First-principles data

When the Co-Cu-Al compound CoCuAl₃ [P3̄m1] is calculated with r²SCAN, the r2SCAN square-wire resistivity ρ (w = 8 nm, T = 300 K, any SOC correction included) is 17.8 μΩ cm, the τ_Drude (300 K, r2SCAN, SOC-corrected where applicable) is 32.1 fs, the ρ_ph(77 K) from Ziman's formula (r2SCAN, with any SOC correction) is 0.65 μΩ cm, the r2SCAN plasma frequency is 4.40 eV, the d ln ρ_e-ph/dT at room temperature (r2SCAN, SOC-corrected where applicable) is 0.411 % per K and the ρ_max/ρ_min over directions (r2SCAN, SOC-corrected where applicable) is 5.65.

When CuGaGe₂P₄ [P4̄2m] is calculated with r2SCAN+rVV10, the density is 4.35 g cm⁻³ and the atomization energy per atom is 3.91 eV/atom.

When Ta3SiN4 [Pm-3m] is calculated with r²SCAN, the hyperbolic window width ΔE is 0.00 eV, the chroma √(a*² + b*²) is 6, the CIE 1976 lightness (L*) is 87, the a* is 1, the yellowness (b*) is 6 and the smallest principal plasma frequency ħω_p is 8.97 eV.

We ran r²SCAN on KBiO2 [C2/c] and found that its density is 6.08 g cm⁻³, its decomposition energy (negative if stable) is -42 meV per atom and its atomization energy per atom is 3.70 eV/atom.

We ran r2SCAN+U on Zn3Ni13O16 [Im-3m] and found that its bulk modulus K is 209 GPa.

When KNaAl2Sb8 [Pm] is calculated with r2SCAN+rVV10, the atomic volume is 31.6 Å³/atom.

We ran r2SCAN with spin-orbit coupling on HgTe (mercury telluride) [P4₂/mnm] and found that its signed inversion gap at the r2SCAN level (positive if normal, negative if inverted) is -0.54 eV.

When CsYZnTe₃ (cesium yttrium zinc telluride) [Cmcm] is calculated with r²SCAN, the formation energy per atom is -1.32 eV/atom.

We ran r²SCAN on Ta₃Mo₃N₄ (tantalum molybdenum nitride) [P4mm] and found that its atomic volume is 11.6 Å³/atom.

When TaWC2 [P-6m2] is calculated with r²SCAN (remark: the magnetic order is undecided), the site magnetic moment (max.) is 0.12 Bohr magnetons, the net magnetization is 0.11 T and the magnitude of the spin polarization at the Fermi level is 12 %.

Experimentally, LiCrO2 (R-3m) has a bulk modulus of 161 GPa (powder, 300 K, synchrotron X-ray diffraction in a diamond anvil cell with neon). When layered LiCrO₂ [R3̄m] is calculated with r2SCAN+U, the bulk modulus K is 138 GPa.

We ran isotropic Eliashberg theory in r2SCAN on Ti₂InN (titanium indium nitride) [P6₃/mmc] (spin-orbit: if heavy) and found that its isotropic Eliashberg T_c (r2SCAN, SOC-corrected where applicable) is 1.0 K.